Simulation summary

With OFR2, we obtain for seligmannite (PbCuAsS3) a cell volume per atom of 22.3 Å^3/atom. As measured, it has a volume of 22.49 Å³/atom (diffraction).

Calculations on ruthenium dioxide (RuO2) (Pa-3) with r²SCAN0 yield a C33 of 488 GPa, a C44 of 199 GPa and a C66 of 199 GPa. Experimentally, it has a C44 of 144 GPa (Brillouin scattering).

With r²SCAN+D3, we obtain for chalcopyrite cadmium germanium phosphide (I-42d) a high-frequency dielectric constant of 10.7. Experiment gives CdGeP2 (I-42d) an electronic permittivity of 9.85 (chalcopyrite).

Calculations on terbium manganite (TbMnO3) (Pnma) with vdW-DF3-opt2 yield an a-axis length of 5.852 Å, a cell parameter along the b axis of 7.340 Å and a c lattice constant of 5.235 Å. In experiments on TbMnO3 (Pnma), a = 5.302, b = 5.856, c = 7.401 Å (orthorhombic distorted perovskite, single crystal, 300 K, Pbnm setting, diffraction, on the paper's own axes).

With vdW-DF3-opt2, we obtain for lanthanum hexaboride (LaB6) (Pm-3m) a cell volume per atom of 10.1 Å^3/atom. As measured, it has a volume of 10.26 Å³/atom (diffraction).

Calculations on lacunar spinel GaV4Se8 (F-43m) with OFR2 yield a magnetic moment of 0.38 μB per atom. In the lab, GaV4Se8 (rhombohedral distorted lacunar spinel, R3m) shows a saturation moment per atom of 0.06538 μB (1.8 K, SQUID magnetometry).

With AM05, we obtain for nickel (Ni) a C33 of 320 GPa, a C44 of 154 GPa and a C66 of 154 GPa. As measured, it has a C44 of 124 GPa (fcc, single crystal).

With vdW-DF2, we obtain for hexagonal MnPtGa (P63/mmc) an a-axis length of 4.464 Å and a c lattice constant of 5.792 Å. As measured, it has a = 4.328, c = 5.576 Å (diffraction).

Calculations on NbBr5 (P-1) with vdW-DF2 yield a formation energy from the elements of -0.94 eV per atom. In experiments on NbBr5 (monoclinic), the formation enthalpy is -556 kJ/mol, or -0.96 eV/atom (298 K).

Calculations on ytterbium titanate (Yb2Ti2O7) (Fd-3m) with SCAN yield a cell volume per atom of 11.3 Å^3/atom. Experiment gives it a volume of 11.48 Å³/atom (293 K, diffraction).

Calculations on alpha-manganese orthosilicate with revPBE yield a formation energy from the elements of -1.87 eV per atom. In experiments on Mn2SiO4 (Pnma), the formation enthalpy is -413.5 kcal/mol (tephroite, 298 K).

With RPBE, we obtain for α-potassium nitrate (Pnma) a high-frequency dielectric constant of 1.93.

With LAK, we obtain for gadolinium nitride (GdN) (Fm-3m) (on the r2SCAN structure) a computed E_gap of 0.00 eV. As measured, GdN (Fm-3m) has a band gap of 0.95 eV (film, 95 nm, optical absorption).

Calculations on barium tetratitanate (BaTi4O9) (Pmmn) with HSE06+D3 yield a high-frequency dielectric constant of 4.75.

Calculations on Ru2MnGe (Fm-3m) with BLYP yield an a-axis length of 6.098 Å. In the lab, it shows a = 5.985 Å (powder).

Calculations on magnesium aluminate spinel (Fd-3m) with rVV10 yield a B0 of 181 GPa. In experiments on it, the bulk modulus is 195 GPa (spinel, isothermal).

With revPBE, we obtain for Magnéli phase tetravanadium heptoxide a formation energy from the elements of -2.19 eV per atom. Experiment gives it a formation enthalpy of -635 kcal/mol (298 K).

With r²SCAN+D3, we obtain for zirconium tin carbide MAX phase a B0 of 142 GPa.

Calculations on antifluorite lithium telluride (Fm-3m) (on the r2SCAN structure) with RPA yield a formation energy from the elements of -1.22 eV per atom. In experiments on it, the formation enthalpy is -355.64 kJ/mol (298.15 K).

With revPBE, we obtain for IrO2 (P42/mnm) a cell volume per atom of 11.0 Å^3/atom. In experiments on it, the volume is 10.68 Å³/atom (diffraction).

With rVV10, we obtain for benitoite-type BaTiSi3O9 a formation energy from the elements of -3.08 eV per atom.

With LDA, we obtain for orthorhombic Fe7C3 (Pnma) a B0 of 289 GPa. In experiments on Fe7C3 (phase not stated), the bulk modulus is 201 GPa (ferromagnetic, K' fixed at 4, powder X-ray diffraction).

With HSE06, we obtain for CsCl-type RhGa a cell volume per atom of 13.5 Å^3/atom. Experiment gives RhGa (Pm-3m) a volume of 13.55 Å³/atom (diffraction).

Calculations on Rb2CuVS4 (Fddd) with RPBE yield a formation energy from the elements of -1.02 eV per atom.

Calculations on kamiokite (Fe2Mo3O8) with BEEF-vdW yield a formation energy from the elements of -1.64 eV per atom.

With RPBE, we obtain for TiP-type molybdenum monocarbide an a-axis length of 3.025 Å and a c lattice constant of 10.731 Å. In experiments on MoC (P63/mmc), a = 2.932, c = 10.97 Å (γ′, hexagonal, x-ray diffraction).

With r²SCAN0, we obtain for karrooite (magnesium dititanate) a computed E_gap of 5.65 eV. When it is measured, the band gap is 3.4 eV (pseudobrookite).

With HSEsol, we obtain for CsInTe2 (C2/c) an a-axis length of 12.363 Å, a cell parameter along the b axis of 12.363 Å, a c lattice constant of 18.025 Å and a unit-cell angle β of 99.83 deg.

Calculations on K2Mn(SO4)2·2H2O (P-1) (on the r2SCAN+U structure) with r²SCANh yield a computed E_gap of 5.37 eV.

With LAK, we obtain for germanium (Ge) (remark: without LO-TO splitting) a highest-frequency Γ mode without LO–TO splitting of 298 cm-1. Experiment gives it a highest zone-centre phonon of 301 cm⁻¹ (diamond type, Raman scattering).

With GGA-PBEsol, we obtain for hambergite (Be2(BO3)(OH)) (remark: of the electrons alone, at long wavelengths) a refractive index of 1.64 and an optical birefringence of 0.0839. Experiment gives it a refractive index of 1.59 (hambergite, at 589 nm, mean refractive index) and a size of the birefringence of 0.072 (hambergite, single crystal, at 589 nm, natural mineral).

Calculations on Cr5B3 (I4/mcm) with r²SCAN yield an energy of cohesion of 4.76 eV per atom.